Computed values

optB88-vdW gives Nb substituting for Zr in Sr2ZrTiO6 [I4/m] (1 in 4) (remark: doubtful) a net spin magnetization integrated over the cell of 0.255 μ_B and a largest single-site spin moment (m$_{max}$) of 0.050 μ_B.
LDA predicts that a (100) slab of Li$_3$PS$_4$ (lithium thiophosphate) [#121] (14.0 Å film) has a valence band maximum below the vacuum level of 5.67 eV.
SCAN gives CoZnO3 [R-3] a largest single-site spin moment (m$_{max}$) of 0.517 μ_B.
LDA gives substitutional F on the C site (4-fold site) in a sheet of Pb$_3$SiC$_2$ (1 in 8) (remark: doubtful) a work function of 4.93 eV.
r²SCAN predicts that bcc indium has an average volume per atom of 26.6 Å³/atom. In the lab, In (I4/mmm) shows a volume of 26.02 Å³/atom (diffraction).
revPBE predicts that an atomically thin sheet of GeSe (germanium selenide) has an EA of 3.19 eV.
revPBE gives a neutral C interstitial in 2H-SiC [P63mc] (36-atom cell, C-rich) (remark: doubtful: it includes the strain energy of another functional's geometry) a formation energy of 6.88 eV.
MACE-MPA-0+D3(BJ) (machine-learned potential) predicts that a neutral vacant Cd site in chalcopyrite cadmium tin arsenide [#122] (32-atom cell, from the pure elements) has a formation energy of 0.98 eV.
MACE-MPA-0 (machine-learned potential) predicts that K$_2$Cd$_2$O$_3$ [#14] has an enthalpy of formation of -1.25 eV per atom.
GGA-PBEsol predicts that a neutral vacant Zn site (site 2 of 3) in Zn$_3$InAlO$_6$ [#160] (33-atom cell, from the pure elements) has a formation energy of 5.78 eV.
r²SCAN predicts that SnGeSiC [#31] has a mean shortest distance from Sn to any other atom of 2.385 Å.
rev-vdW-DF2 predicts that neutral antisite Ge on the W sublattice (next to 2 Ge and 8 Si) in NbW$_2$GeSi$_5$ [#8] (27-atom cell, from the pure elements) has a formation energy of 4.07 eV.
GGA-PBE predicts that an atomically thin sheet of SnGeH (with Cl for the outermost H) has a work function of 5.89 eV.
PET-OMat-S (machine-learned potential) predicts that ordered W$_{0.5}$Mo$_{0.5}$Ni$_2$ [#12] has an average volume per atom of 12.3 Å³/atom.
revPBE gives Si substituting for Sb in In3As2Sb [I-4m2] (1 in 5) (remark: doubtful) a net spin magnetization integrated over the cell of 0.373 μ_B and a largest single-site spin moment (m$_{max}$) of 0.070 μ_B.
r2SCAN+D3(BJ) predicts that a sheet of BiSbSe2Te [R3m] (3 layers) (remark: doubtful) has an EA of 4.71 eV.
GGA-PBE gives the (10-10) surface of ZrN [P63/mmc] (11.1 Å film) an average distance from each atom to its closest neighbor of 2.254 Å, a separation of the film's two opposite outermost atomic planes of 9.684 Å and a minimum distance between any two atoms of 2.207 Å.
GGA-PBE predicts that Mo substituting for Nb in TiNbCo4 [F-43m] (1 in 4) has a density of states N(E) averaged over approximately E$_F$ ± 0.4 eV of 1.561 states/eV per atom, a DOS spin polarization near E$_F$ of -10.11 % and a largest single-site spin moment (m$_{max}$) of 0.434 μ_B.
HSE predicts that a neutral vacant Ga site in AgCuGa$_2$O$_4$ [#187] (32-atom cell) has a calculated largest energy gap near the Fermi level of 0.745 eV, a calculated highest occupied to lowest unoccupied eigenvalue gap of 0.000 eV, a net spin magnetization integrated over the cell of 3 μ_B and a largest single-site spin moment (m$_{max}$) of 0.307 μ_B.
r²SCAN gives Cu2SnS3 [Cc] a minimum distance between any two atoms of 2.287 Å.
PET-MAD-S 1.6 (machine-learned potential) predicts that Cd5HgS2Se4 [P3m1] has an enthalpy of formation of -0.68 eV per atom.
r²SCAN predicts that Mo4GaS8 [F-43m] (remark: doubtful) has a density of states N(E) averaged over approximately E$_F$ ± 0.4 eV of 0.346 states/eV per atom and a DOS spin polarization near E$_F$ of -42.34 %.
LDA gives neutral antisite Y on the In sublattice (site 1 of 2) in YSc$_2$In$_2$N$_5$ [#160] (30-atom cell) a calculated largest energy gap near the Fermi level of 1.071 eV and a calculated highest occupied to lowest unoccupied eigenvalue gap of 1.071 eV.
GFN1-xTB (tight binding) predicts that substitutional As on the C site in Ge$_5$C [#189] (16.7% As) has a density of states N(E) averaged over approximately E$_F$ ± 0.4 eV of 0.143 states/eV per atom.
GGA-PBEsol gives InGaO3 [R3c] a cell length a of 5.267 Å, a unit-cell parameter c of 13.81 Å, a mass density of 6.982 g cm⁻³, an average distance from each atom to its closest neighbor of 1.980 Å and a mean Ga–neighbor distance (6 nearest neighbors) of 2.025 Å.
GGA-PBE gives the (11-20) surface of Zn5S3Se2 [R3m] (5.9 Å film) a surface formation energy of 0.36 J m⁻².
GGA-PBE gives a (11$\bar{2}$0) slab of ZrMoN$_2$ [#187] (7.5 Å film) a work function of 3.70 eV.
LAK predicts that substitutional Ru on the Co site in CoNiSi$_4$ [#59] (1 in 4) has a density of states N(E) averaged over approximately E$_F$ ± 0.4 eV of 0.211 states/eV per atom.
LDA predicts that a (010) slab of CoCuAl$_2$ [#65] (5.6 Å film) has a density of states N(E) averaged over approximately E$_F$ ± 0.2 eV of 0.769 states/eV per atom.
LDA predicts that a sheet of 1T-TiSe2 [P-3m1] (4 layers) has a density of states N(E) averaged over approximately E$_F$ ± 0.2 eV of 0.322 states/eV per atom.
GGA-PBEsol predicts that a neutral vacant S site (next to 2 Nb and 1 W) in a sheet of NbWS$_4$ (36-atom cell) has an out-of-plane distance between the outermost atoms of 3.212 Å, an avg. 1NN radial relaxation around the defect (+ outward, − inward) of 0.000 Å and a largest displacement of a host atom of 0.091 Å.
HSE06@PBE gives substitutional Sn on the Mg site (site 2 of 2) in ordered MgGe$_{0.5}$Si$_{0.5}$O$_3$ [#146] (1 in 8) a calculated largest energy gap near the Fermi level of 3.463 eV and a calculated highest occupied to lowest unoccupied eigenvalue gap of 3.142 eV.